First-principles data

Within MACE-MPA-0 (machine-learned potential), Mn3Co3In2N2 (Pmmm) is found to have a GH of 77.96 GPa and a Young's modulus (Voigt–Reuss–Hill average) of 198.7 GPa. Within RPBE, Hg3Zn3SSe5 (P3m1) is found to have a ΔEf of -0.55 eV/atom. Within DFT-r2SCAN, ReTiMo2Te8 (Pmm2) is found to have a density of states N(E) averaged over approximately EF ± 0.4 eV of 0.484 states/eV per atom, a spin polarization around the Fermi energy of 9.49 % and a largest local magnetic moment (spin contribution) of 0.485 μB. Within DFT-r2SCAN, ordered Sr0.5Ca1.5ZnN2 (Amm2) (+1.5% biaxial strain in (001), no Poisson relaxation) is found to have a calculated direct band gap of 1.195 eV. ZnSiN2 (P-6m2) was studied in PET-OMAD-S (machine-learned potential) (remark: doubtful: it includes the strain energy of another functional's geometry), where its ΔEf equals 0.30 eV/atom. Within DFT-PBEsol, wurtzite boron nitride (-3% biaxial strain in (10-10), no Poisson relaxation) (remark: without LO-TO splitting) is found to have a maximum zone-center phonon frequency (no LO-TO splitting) of 1170 cm-1. When unstrained BN (hexagonal, AA' stacking, P63/mmc) is measured, the highest zone-centre phonon is 1367 cm⁻¹ (infrared spectroscopy). HfZr2GeO8 (P-4m2) was studied in SevenNet-l3i5 (machine-learned potential), where its ΔEf equals -2.80 eV/atom. Within PET-MAD-S 1.6 (machine-learned potential), PbC (R-3m) is found to have an atomic volume of 21.5 A^3/atom. Within PBE+D3(BJ), TaW2MoSe8 (P3m1) (under biaxial strain of -1.2% in the (0001) plane) is found to have an out-of-plane strain normal to (0001) of 0.436 %. Within PET-OMat-S (machine-learned potential), ordered Hg0.5Zn0.5S (P3m1) (under biaxial strain of -2% in the (0001) plane) is found to have an atomic volume of 22.8 A^3/atom. orthorhombic dibismuth triselenide was studied in DFT-PBE, where its length of lattice vector a equals 12.63 Å, its unit-cell parameter b equals 4.161 Å, its length of lattice vector c equals 11.60 Å, its mass per unit volume equals 7.137 g/cm3 and its avg. NN distance rNN equals 2.798 Å. When it is measured, a = 11.83, b = 4.09, c = 11.62 Å (diffraction, on the paper's own axes). When Bi2Se3 (tetradymite, R-3m) is measured, the density is 7.51 g/cm³. A free-standing 2D crystal of SnPtSe4 (+2% equibiaxial in-plane strain) was studied in DFT-PBEsol, where its calculated direct band gap equals 1.266 eV. Within SCAN, a free-standing 2D crystal of NbWTe3S is found to have a work function Φ of 5.06 eV. Within PBE+D3(BJ), AgO4I (I-42m) (under biaxial strain of +1% in the (001) plane) is found to have a lowest optical phonon frequency at Γ (imaginary shown as negative) of 78.88 cm-1. Within DFT-PBE, alpha-quartz GeO2 (P3221) is found to have a bulk elastic modulus of 38 GPa. When GeO2 (P3221) is measured, the bulk modulus is 26.5 GPa (quartz structure, isothermal, fitted pressure derivative 16.8, static compression). ordered Hf0.2Ti0.8N (I4/m) (under uniaxial strain of +3% in the [001] direction) was studied in MACE-MPA-0 (machine-learned potential), where its strain energy per atom equals 12.03 meV/atom and its uniaxial stress σ (positive in tension) equals 11.99 GPa.